With HSE12s, we obtain for Pb₂SnSe₂Te in Immm (remark: doubtful: the gap is so narrow that the bands may be crossed or inverted) a calculated bandgap of 0.09 eV.

With DFT-PBEsol, we obtain for VFe₃ in Pm3̄m (uniaxially strained by +0.5% along [111]) (remark: doubtful) a net magnetic moment μ of 0.67 Bohr magnetons per atom.

With MEAM (force field), we obtain for L12 TiPd₃ (uniaxially strained by -3% along [111]) an E_strain of 8.578 meV per atom and a σ (uniaxial, tension positive) of -6.120 GPa.

With DFT-r2SCAN, we obtain for FrFeF₆ in R3̄m an average volume per atom of 18.1 A^3/atom.

Calculations on Sn₃Pt₂S₈Se₂ in P3m1 with HSE06+D3(BJ) yield a ΔH_f of -0.54 eV/atom.

Calculations on Ag2Mg2In2TeSe5 in P1 with DFT-PBEsol yield a lowest zone-centre optic mode frequency (negative when imaginary) of 28.85 cm⁻¹.

Calculations on MgZnSSe in R3m with DFT-PBEsol yield a lowest zone-centre optic mode frequency (negative when imaginary) of 67.42 cm⁻¹, a mean κ_lat (T = 300 K) of 14.14 W/(m K), a κ_L (⊥ c, 300 K) of 15.23 W/(m K), a lattice thermal conductivity in the c direction at 300 K of 11.97 W/(m K) and a κ_l,avg (300 K, no isotope scattering) of 14.77 W/(m K).

With DFT-PBEsol, we obtain for CaSc₂O₄ (calcium scandium oxide) in P2₁/m a calculated E_g (direct) of 3.869 eV.

With rSCAN, we obtain for WPt in P4/nmm a DOS near E_F (about ±0.2 eV) of 0.551 states/eV per atom and a ⟨v_F⟩ of 5.356 10⁵ m/s.

Calculations on TiGe₂ (titanium digermanide) in I4/mmm (same cell size and shape as MoGe₂) with DFT (LDA) yield a DOS near E_F (about ±0.2 eV) of 0.854 states/eV per atom and a ⟨v_F⟩ of 4.328 10⁵ m/s.

With DFT-r2SCAN, we obtain for Ba₂Cu₃S₅ in Cmmm a DOS near E_F (about ±0.2 eV) of 0.320 states/eV per atom, a Voigt–Reuss–Hill shear modulus of 14.09 GPa, a Young's modulus (Voigt–Reuss–Hill average) of 38.54 GPa, a ν (Hill average) of 0.367, a polycrystalline P-wave velocity of 3.939 km s⁻¹ and a shear sound speed (polycrystalline) of 1.804 km s⁻¹.

With DFT-PBEsol, we obtain for Ba₃Sc₂Cu₂O₅S₂ in I4/mmm (uniaxially strained by -0.75% along [001]) an average volume per atom of 16.1 A^3/atom.

Experimentally, unstrained GaN (zincblende, F-43m) has a band gap of 3.27 eV (direct). Calculations on β-gallium mononitride (ε_biax = -1.6% in the (001) plane) with DFT-HSE06 yield a calculated bandgap of 3.06 eV.

Calculations on Hf₂N₂Te in Immm with DFT-r2SCAN yield an average volume per atom of 19.0 A^3/atom.

Calculations on BaCoCu2O4 in P4/mmm with DFT-PBEsol yield a density of 5.566 g/cc, a mean nearest-neighbour distance of 1.984 angstrom, a lattice parameter a of 5.499 angstrom, a c of 3.821 angstrom and a mean bond length between the Ba site and its 8 nearest neighbours of 2.806 angstrom.

With BEEF-vdW, we obtain for InAsS in P2₁/m (uniaxially strained by +2.4% along [100]) an E_strain of 0.557 meV per atom and a σ (uniaxial, tension positive) of 0.320 GPa.

With HSE06+D3(BJ), we obtain for PtPO₂F₆ in Cmmm a net magnetic moment μ of 0.10 Bohr magnetons per atom.

With PBEsol+SOC, we obtain for CaCuF6 in R-3 (-1.6% biaxial strain in the (0001) plane) a net magnetic moment μ of 0.12 Bohr magnetons per atom.

In the lab, BiSbTe3 (alloy, R-3m) at ambient pressure shows a highest zone-centre phonon of 155.5 cm⁻¹ (Raman). Calculations on BiSbTe₃ in P2/m (at p = 0.5 GPa) with rVV10 (remark: without LO-TO splitting) yield an ω_max(Γ) of 147 cm⁻¹.

With HSE06+D3(BJ), we obtain for TiTaSnSe₆ in P3m1 a DOS near E_F (about ±0.2 eV) of 0.247 states/eV per atom.

With HISS, we obtain for Pd₉Mg₂Cd in P3̄m1 an average volume per atom of 15.6 A^3/atom.

Calculations on Sn6S2SeTe3 in C2/m (on the lattice of Pb6S2SeTe3) with DFT-HSE06 yield a calculated E_g (direct) of 0.343 eV.

Calculations on CdHgZn2TeSe3 in Cm with DFT-PBEsol yield an average volume per atom of 26.7 A^3/atom.

Calculations on V₄GaC₂As in P6̄m2 with DFT-HSE06 yield a DOS near E_F (about ±0.2 eV) of 0.392 states/eV per atom.

Calculations on In₃Ga₃As₂Sb₄ in Pmm2 with TPSS (remark: doubtful: it includes the strain energy of another functional's geometry) yield a ΔH_f of -0.12 eV/atom.

Calculations on LuRhF₆ in R3̄ with PET-MAD-S 1.6+D3(BJ) (machine-learned potential) yield a Voigt–Reuss–Hill shear modulus of 23.19 GPa, a Young's modulus (Voigt–Reuss–Hill average) of 52.78 GPa, a single-crystal elastic constant C11 of 45.02 GPa, a single-crystal elastic constant C12 of -3.55 GPa, a single-crystal elastic constant C13 of 24.50 GPa and a single-crystal elastic constant C33 of 72.94 GPa.

Calculations on Sn₄GeSe₅ in I4 with DFT-r2SCAN yield a calculated E_g (direct) of 0.574 eV.

Calculations on CuInSn in P4/nmm with DFT-r2SCAN yield an e-ph resistivity at 300 K (I ∥ ab) of 9.734 micro-ohm cm, a phonon contribution to the c-axis resistivity at 300 K of 11.04 micro-ohm cm, an electron-phonon mass enhancement parameter λ of 0.471 and an electron MFP at 300 K of 11.47 nm.

With DFT-PBEsol, we obtain for GaAl6P4As3 in R3m (-1% biaxial strain in the (11-20) plane) a static ε_r of 11.2.

With PET-OMat-S (machine-learned potential), we obtain for KCoO₂ in P4/nmm ((001) plane strained biaxially by +2%, remaining dimensions unchanged) (remark: not the ground state) a lowest zone-centre optic mode frequency (negative when imaginary) of 117.6 cm⁻¹.

Calculations on Sn₂S₃Te in P3m1 with r²SCAN+rVV10 yield a DOS near E_F (about ±0.2 eV) of 0.212 states/eV per atom.

Calculations on InYScAl in F4̄3m with SevenNet-0 (machine-learned potential) yield a Voigt–Reuss–Hill shear modulus of 12.07 GPa, a Young's modulus (Voigt–Reuss–Hill average) of 34.27 GPa, a single-crystal elastic constant C11 of 75.01 GPa, a single-crystal elastic constant C12 of 68.28 GPa, a single-crystal elastic constant C44 of 26.25 GPa and a ν (Hill average) of 0.419.